Simulation summary

As measured, Co (Fm-3m) has a Debye temperature of 410 K (cubic).
Task: estimate the DFT-PBE result for Co (space group Fm-3m).
Answer: Debye temperature Θ_D from the average sound velocity 510.6 K

Task: estimate the DFT-r2SCAN result for ZrTiSi4 (space group C2/m) (-0.5% biaxial strain in the (010) plane).
Answer: density of states within about 0.4 eV of the Fermi energy 0.278 states/eV per atom, strain energy E_s 0.681 meV/atom and average of the two in-plane principal stresses (tension taken as positive) -1.268 GPa

As measured, CO2 (Pa-3) has a volume of 14.82 Å³/atom (150 K, diffraction).
Task: estimate the DFT-PBE result for CO2 (space group P6222).
Answer: volume per atom 8.3 A^3/atom

As measured, unstrained YCd2 (P-3m1) has a volume of 24.09 Å³/atom (diffraction).
Q: What does DFT-PBE give for YCd₂ (space group P6/mmm) ((112̄0)-plane biaxial strain: +3%)?
A: The volume per atom is 25.6 A^3/atom.

Measurements on GdScO3 (Pnma) find a highest zone-centre phonon of 669 cm⁻¹ (single crystal, polarized Raman scattering at room temperature).
Task: estimate the MACE-MPA-0 (machine-learned potential) result for gadolinium scandium oxide (space group P3m1) (remark: without LO-TO splitting).
Answer: ω_max(Γ) 532 cm-1

Q: What does PET-MAD-S 1.6 (machine-learned potential) give for InGaAlAs₃ (space group P3m1)?
A: The C44 is 30.49 GPa, the Poisson's ratio ν_H in the Hill approximation is 0.266, the Vickers hardness H_V from an empirical formula is 5.179 GPa, the longitudinal sound speed in the polycrystalline material is 4.691 km s⁻¹, the polycrystalline transverse sound velocity is 2.647 km s⁻¹ and the Debye temperature Θ_D from the average sound velocity is 301.1 K.

Q: What does PBE+U give for CdFeMn₄O₈ (space group F4̄3m)?
A: The largest atomic spin magnetic moment is 4.190 μ_B.

Q: What does AM05 give for CdB₂HfO₆ (space group R3̄) (at 6 GPa)?
A: The computed band-gap energy is 4.26 eV.

As measured, unstrained ZnAl2O4 (gahnite, Fd-3m) has a shear modulus of 95.1 GPa (Voigt-Reuss-Hill average, Brillouin scattering). As measured, unstrained ZnAl2O4 (spinel, Fd-3m) has a Young's modulus of 242 GPa (ceramic, fully dense), a C11 of 295 GPa (single crystal, 298 K, Brillouin scattering), a C12 of 163 GPa (single crystal, 298 K, Brillouin scattering) and a C44 of 139 GPa (single crystal, 298 K, Brillouin scattering).
Q: What does SevenNet-l3i5 (machine-learned potential) give for zinc aluminate (space group Fd3̄m) (at the lattice parameters of ZnGa₂O₄)?
A: The Voigt–Reuss–Hill shear modulus is 82.84 GPa, the VRH Young's modulus is 204.0 GPa, the C11 is 194.4 GPa, the C12 is 92.62 GPa, the C44 is 114.8 GPa and the Poisson's ratio ν_H in the Hill approximation is 0.231.

Q: What does MACE-MPA-0 (machine-learned potential) give for SnGe₄Te₅ (space group I4/mmm)?
A: The volume per atom is 28.2 A^3/atom.

Q: What does DFT-PBEsol give for Y2InGaO6 (space group P-6m2) (at 4 GPa)?
A: The volumetric strain is -2.302 %.

Task: estimate the MS2 result for Sr₂CrN₃ (space group P1̄) (at 6 GPa) (remark: doubtful).
Answer: hole eff. mass (directional harmonic avg.) 2.749 m_e

Q: What does DFT-r2SCAN give for Cu₂AuAl (space group Fm3̄m) (at 2.5 GPa)?
A: The volume per atom is 13.5 A^3/atom.

Q: What does DFT (LDA) give for titanite (calcium titanosilicate) (space group C2/c) (+4.5% biaxial strain in (100), no Poisson relaxation)?
A: The strain energy E_s is 50.14 meV/atom and the average of the two in-plane principal stresses (tension taken as positive) is 14.51 GPa.

Task: estimate the rev-vdW-DF2 result for Ti₄CN (space group I4̄m2).
Answer: density of states within about 0.2 eV of the Fermi energy 0.527 states/eV per atom

Task: estimate the DFT-PBEsol result for InGaN2 (space group Pmc21).
Answer: volume per atom 13.3 A^3/atom

Task: estimate the DFT-PBE result for Co₂RuPdSi₈ (space group Pmm2).
Answer: density of states within about 0.4 eV of the Fermi energy 0.396 states/eV per atom

Q: What does PET-OMat-S (machine-learned potential) give for RhCu₂Al₃ (space group Fmm2) (at 2.5 GPa)?
A: The volume per atom is 13.9 A^3/atom.

Q: What does DFT-PBEsol give for K₃AgCr₂O₈ (space group P3̄m1) (remark: without LO-TO splitting)?
A: The ω_max(Γ) is 980 cm-1.

Task: estimate the PET-OMAD-S (machine-learned potential) result for a 2D form of GeBi₂Te₄ (biaxially strained in plane by -0.5%).
Answer: strain energy E_s 0.322 meV/atom and mean in-plane 2D stress (positive = tensile) -0.462 N/m

Task: estimate the PBE+D3(BJ) result for WMoO₂S₂ (space group P6̄m2) ((0001)-plane biaxial strain: +2%) (remark: doubtful).
Answer: length of lattice vector c 11.16 Å

Task: estimate the MACE-MPA-0 (machine-learned potential) result for a 2D form of WMoSe₄ (in-plane uniaxial ε = +2.25%, ⊥ shortest lattice translation) (remark: without LO-TO splitting).
Answer: ω_max(Γ) 312 cm-1

Q: What does DFT-PBEsol give for ZrSnO₄ (space group Pmn2₁)?
A: The enthalpy of formation is -2.63 eV atom⁻¹.

Task: estimate the DFT (LDA) result for Ni₂GeSi (space group P4/mmm) (remark: doubtful: it relaxed to a cell whose proportions differ from the given one's by over 8%).
Answer: enthalpy of formation -0.28 eV atom⁻¹

Q: What does DFT-PBEsol give for AgCdN (space group P-6m2)?
A: The volume per atom is 17.7 A^3/atom.

Task: estimate the DFT-PBEsol result for GaAlB₂N₄ (space group Cm) (-3% [001] uniaxial strain) (remark: without LO-TO splitting).
Answer: ω_max(Γ) 1052 cm-1

In the lab, MgPb2TeO6 (Fm-3m) shows a volume of 12.79 Å³/atom (diffraction).
Task: estimate the DFT-r2SCAN result for double perovskite MgPb₂TeO₆ (space group Fm3̄m).
Answer: volume per atom 12.7 A^3/atom

Experiment gives Mg2Pb (Fm-3m) a volume of 26.62 Å³/atom (diffraction).
Q: What does DFT-r2SCAN give for antifluorite dimagnesium plumbide?
A: The volume per atom is 26.5 A^3/atom.

Task: estimate the PET-OMat-S+D3(BJ) (machine-learned potential) result for WMoTe₄ (space group P6̄m2).
Answer: volume per atom 24.3 A^3/atom

Task: estimate the PBE+D3(BJ) result for AlB₂As₃ (space group P6̄m2).
Answer: a 3.387 Å, length of lattice vector c 21.18 Å, ρ_calc 4.314 g/cm3 and ⟨d_NN⟩ 2.095 Å

Q: What does DFT-PBE give for KTaO3 (space group Pm-3m) (remark: doubtful)?
A: The hole eff. mass (directional harmonic avg.) is 1.519 m_e.

Measurements on AlAs (F-43m) find a highest zone-centre phonon of 363 cm⁻¹ (zinc blende, Raman).
Task: estimate the DFT-PBE result for aluminium arsenide (remark: without LO-TO splitting).
Answer: ω_max(Γ) 346 cm-1